Simulation summary

[DFT-PBE] cubic GaV6Si [#200], biaxially strained by -1.5% in the (001) plane: atomic volume = 13.3 Å^3/atom
[DFT-PBEsol] orthorhombic In2Ba3O3Te3 [#44]: formation energy from the elements = -1.42 eV/atom
[GLLB-SC] tetragonal SnMgP2 [#122]: directionally averaged hole effective mass (harmonic mean) = 0.337 mₑ
[LAK] orthorhombic TiHfN [#65], biaxially strained by +1.5% in the (001) plane: DOS near EF (about ±0.2 eV) = 0.415 states/eV per atom
[DFT-PBE] orthorhombic V2WNbS8 [#44]: DOS near EF (about ±0.4 eV) = 0.623 states/eV per atom
[MACE-MPA-0 (machine-learned potential)] tetragonal NiCdF4 [#123] (remark: not the ground state): atomic volume = 11.9 Å^3/atom
[DFT-r2SCAN] rhombohedral Mo3Sb2 [#166]: calculated band gap = 0.00 eV
[DFT-PBE] tetragonal CrLaO2S [#123] (remark: not the ground state; doubtful): largest local magnetic moment (spin contribution) = 2.277 μ_B
[DFT-PBE] BaCoP [P213]: unit-cell edge length a = 6.309 angstrom
[DFT-PBE] monoclinic AlGaN2O8 [#5], biaxially strained by -1.6% in the (001) plane: longest Ga bond length in the first coordination shell = 1.929 angstrom, lattice strain perpendicular to the (001) planes = 1.181 %
[PBEsol0] rhombohedral AlGaO3 [#155]: calculated band gap = 6.59 eV; vs measured: AlGaO3 (alloy, R-3c): band gap = 6.45 eV (film, XPS energy-loss onset)
[DFT-PBEsol] cubic Pt8Ni3Co [#221]: DOS near EF (about ±0.4 eV) = 1.397 states/eV per atom, spin polarization ratio near the Fermi energy = -39.24 %, largest local magnetic moment (spin contribution) = 2.038 μ_B
[DFT (LDA)] CaPbZr2O6 [P4/mmm]: formation energy from the elements = -3.16 eV/atom
[DFT-PBE] cubic InF3 [#221] (remark: without LO-TO splitting): ω_max(Γ) = 512 cm-1
[WC] cubic YRbCs2Cl6 [#225]: atomic volume = 35.2 Å^3/atom
[DFT-PBE] hexagonal Fe4TaSc [#187], ferromagnetic configuration: total magnetic moment per atom = 0.90 Bohr magnetons per atom
[DFT-PBEsol] rhombohedral CeC3O6H3 [#160], +2% (0001) biaxial strain, out-of-plane dimension fixed: spin polarization ratio near the Fermi energy = 93.59 %, largest local magnetic moment (spin contribution) = 0.966 μ_B, strain energy Es = 3.712 meV/atom, mean in-plane stress (negative in compression) = 3.386 GPa
[GFN1-xTB (tight binding)] Sn2GeSi7 [Cm], +2% biaxial strain in the (010) plane, other dimensions held: strain energy Es = 10.75 meV/atom, mean in-plane stress (negative in compression) = 3.445 GPa
[DFT-PBEsol] hexagonal Nb4P2O [#187]: formation energy from the elements = -0.95 eV/atom
[DFT-r2SCAN] rhombohedral SnHg2NiLi4 [#160], uniaxial strain ε = +1.6% along [0001]: atomic volume = 16.6 Å^3/atom
[rev-vdW-DF2] tetragonal MnCuSb [#119], +2% (100) biaxial strain, out-of-plane dimension fixed: largest local magnetic moment (spin contribution) = 3.933 μ_B; vs measured: unstrained MnCuSb (cubic, F-43m): ordered moment = 3.9 μB (for Mn, 4.2 K)
[DFT-r2SCAN] Ba3Ti2SnO9 [P4/mmm], at 12 GPa: calculated band gap = 2.28 eV
[DFT-PBEsol] Ni3TlTe3 [P63/m]: DOS near EF (about ±0.4 eV) = 0.846 states/eV per atom
[PBEsol+SOC] tetragonal SnGe [#119]: formation energy from the elements = 0.11 eV/atom